First-principles data

ordered Sn$_{0.25}$Ge$_{0.25}$Si$_{0.5}$O$_{2}$ (P3m1) | SCAN | electron band mass: 0.60 m_e
SnMo$_{3}$S$_{8}$ (P-6m2), +1% biaxial strain in the (0001) plane | r²SCAN+D3(BJ) | a-axis length: 3.307 Å | lattice parameter c: 24.40 Å | volumetric mass density: 4.765 g cm⁻³ | average nearest-neighbor distance ⟨d$_{NN}$⟩: 2.455 Å | minimum distance from Sn to its nearest neighbors: 2.515 Å | maximum distance from Sn to its first-shell neighbors: 2.515 Å
Mo$_{2}$Pb$_{3}$O$_{7}$ (I4/mmm) | LAK (remark: doubtful: it includes the strain energy of another functional's geometry) | E$_{f}$: -1.65 eV atom⁻¹
ordered TiPtGe$_{0.6}$Si$_{0.4}$ (R3m) | LAK | calculated direct band gap: 1.602 eV
W$_{3}$TaSi$_{8}$ (Cmmm) | PET-OMAD-S (machine-learned potential) | K$_{0}$: 205 GPa
TaCrAs$_{2}$Cl$_{2}$ (P-6m2) | DFT (LDA) | density of states within about 0.4 eV of the Fermi energy: 0.393 states/eV per atom
ordered Mg$_{0.2}$Zn$_{0.8}$S$_{0.6}$Se$_{0.4}$ (R3m) | PET-MAD-S 1.6+D3(BJ) (machine-learned potential) | V/N: 21.1 Å3/atom
eskolaite (Cr$_{2}$O$_{3}$), at 10 GPa | rigid-ion Morse (force field) | V/N: 9.4 Å3/atom; vs experiment: Cr2O3 (R-3c) at ambient pressure: volume = 9.62 Å³/atom (diffraction)
CdZnO2 (P3m1) | PBE+D4 | Hill shear modulus: 22.46 GPa | Young's modulus (Voigt–Reuss–Hill average): 62.99 GPa | elastic stiffness constant C$_{11}$: 133.2 GPa | elastic stiffness constant C$_{12}$: 85.86 GPa | elastic stiffness constant C$_{13}$: 89.43 GPa | elastic stiffness constant C$_{33}$: 187.1 GPa
PbCsBrCl$_{2}$ perovskite (P4/mmm), +2.25% uniaxial strain along [001], other dimensions held | DFT-r2SCAN | calculated direct band gap: 2.012 eV; vs experiment: unstrained PbCsBrCl2 (alloy, Pnma): band gap = 2.88 eV
γ-CuTi (P4/nmm), -1% uniaxial strain along [001] | DFT-PBE | calculated E$_{g}$: 0.00 eV
Sn$_{2}$YKO$_{6}$ (Fm-3m) | DFT-r2SCAN | V/N: 13.1 Å3/atom
LuGa2AlO6 (R3) | MS2 | hole effective mass m$_{h}$* harmonically averaged over directions: 2.052 m_e
SnPbAs$_{2}$, sheet | DFT-HSE06 (remark: doubtful) | electron affinity (EA): 3.33 eV
AlBNP (P3m1) | GW (G₀W₀@PBE) | calculated direct band gap: 2.260 eV
Ni15Cu4Ga (P4/mmm) | DFT-PBE | a-axis length: 3.545 Å | lattice parameter c: 17.69 Å
VZr$_{2}$HfTe$_{8}$ (P3m1) | rev-vdW-DF2 | calculated E$_{g}$: 0.00 eV
HfTaSr$_{2}$O$_{6}$ (P4/mmm), at 5 GPa | DFT (LDA) | density of states within about 0.2 eV of the Fermi energy: 0.198 states/eV per atom
Sb$_{2}$OTe$_{2}$, sheet, +1.5% biaxial strain in its plane | HSE06@PBE | electron affinity (EA): 3.47 eV
In4PBiSb2 (Pmm2) | PET-OMat-S (machine-learned potential) | Hill shear modulus: 18.98 GPa | Young's modulus (Voigt–Reuss–Hill average): 48.92 GPa | ν$_{H}$: 0.289 | v$_{L}$ (polycrystal): 3.364 km s⁻¹ | aggregate shear-wave velocity V$_{S}$: 1.834 km s⁻¹ | θ$_{D}$^el: 186.8 K
ordered TiS$_{0.25}$Se$_{1.5}$Te$_{0.25}$ (P3m1) | PBEsol+SOC | density of states within about 0.4 eV of the Fermi energy: 0.379 states/eV per atom
Ti$_{2}$NiCoO$_{6}$ (R3), +1.5% uniaxial strain along [0001] | MACE-MPA-0 (machine-learned potential) | E(ε) − E(0): 1.558 meV atom⁻¹ | stress along the uniaxial loading direction (positive for tension): 3.216 GPa
ScCuSbCl (R3m) | vdW-DF (remark: doubtful) | density of states within about 0.2 eV of the Fermi energy: 0.333 states/eV per atom
CuSr$_{2}$AsO$_{6}$ (Fm-3m) | DFT-PBEsol | minimum optical phonon frequency ω$_{min}$ at the Γ point (imaginary modes negative): 39.00 cm⁻¹